First-principles data

At the AM05 level, a (11$\bar{2}$0) slab of La1 O2 Rb1 in R$\bar{3}$m (3.8 Å slab) shows an ionization potential of 3.02 eV.

At the DFT-r2SCAN level, a (001) slab of Mg5 O7 Zn2 in C2/m (13.2 Å slab) shows an ionization potential of 4.65 eV.

At the DFT (LDA) level, a sheet of 2H-WS2 in P63/mmc (1 layer) shows an ionization potential of 5.95 eV. When WS2 (R3m) is measured, the ionisation energy is 5.74 eV (film, 1 layer).

According to DFT (LDA), a (100) slab of Ge1 O4 Si1 in P$\bar{4}$2$_1$m (4.3 Å slab) has an ionization potential of 9.03 eV.

At the HSE06@PBE level, a (001) slab of monoclinic HfO$_2$ (10.6 Å slab) shows an ionization potential of 8.43 eV.

According to WC, a (11$\bar{2}$0) slab of As5 Ga1 In4 in R3m (6.4 Å slab) has an ionization potential of 4.92 eV.

At the r²SCAN+rVV10 level, a two-dimensional structure of Mo1 S2 Te2 W1 in Cm (1 layer thick) shows an ionization potential of 5.24 eV.

At the DFT-PBE level, a two-dimensional structure of Pt1 S1 Se3 Sn1 in C2/m (1 layer thick) (remark: doubtful) shows an ionization potential of 5.34 eV.